Simulation summary

DFT-PBE gives Ag2Li2Ta3NbO12 in R3 a theoretical E<sub>g</sub> of 2.11 eV. PW91 predicts that Li<sub>8</sub>HfO<sub>6</sub> in R-3, rhombohedral (-1.2% biaxial strain in the (11-20) plane) has a theoretical E<sub>g</sub> of 5.43 eV. DFT-r2SCAN gives CeScSi-type GdTiGe (-1% biaxial strain in the (001) plane) a theoretical E<sub>g</sub> of 0.00 eV. DFT-HSE06 predicts that Pb2ZrGeN4 in Cm has a theoretical E<sub>g</sub> of 2.41 eV. DFT-PBEsol gives CaLu<sub>2</sub>ZrCu<sub>4</sub> in R-3m, rhombohedral (-1.5% uniaxial strain along [0001]) a theoretical E<sub>g</sub> of 0.00 eV. DFT-PBE predicts that beta-Si3N4 in P63/m (+3.6% uniaxial strain along [11-20]) has a theoretical E<sub>g</sub> of 4.30 eV. Experiment gives unstrained Si3N4 (cubic spinel, Fd-3m) a band gap of 4.8 eV (powder, soft X-ray absorption and emission spectroscopy). DFT-r2SCAN predicts that Yb2RbTlS2Se2 in R3m has a theoretical E<sub>g</sub> of 0.00 eV. PBE0@PBE predicts that MgCdZn<sub>2</sub>S<sub>4</sub> in P3m1, trigonal (-1.5% uniaxial strain along [11-20]) has a theoretical E<sub>g</sub> of 3.27 eV.